Calculated properties

- TaMoN2 [P-6m2]: RPBE density of electronic states g(E) within roughly 0.2 eV on either side of the Fermi level 0.407 states/eV per atom
- Ga4Sb3N [P-43m]: r²SCAN (remark: doubtful) density of electronic states g(E) within roughly 0.2 eV on either side of the Fermi level 0.368 states/eV per atom
- Fe7Ru [P-6m2], at 4 GPa: PET-OMAD-S (machine-learned potential) V/N 10.2 Å3/atom
- MoP2 [Cmc21]: r²SCAN V/N 14.8 Å3/atom
- AlSb [I-4m2]: PET-OMAD-S (machine-learned potential) energy difference ΔE with respect to the zincblende phase 163.1 meV per atom
- GeBi3SbSe7 [P3m1]: rev-vdW-DF2 E_form -0.34 eV per atom
- MnZn [Pm-3m]: PET-OMat-S (machine-learned potential) (remark: not the ground state) V/N 13.6 Å3/atom [measured: volume = 14.47 Å³/atom (diffraction)]
- Ti2CTe2 [I4/mmm]: r²SCAN density of electronic states g(E) within roughly 0.2 eV on either side of the Fermi level 0.719 states/eV per atom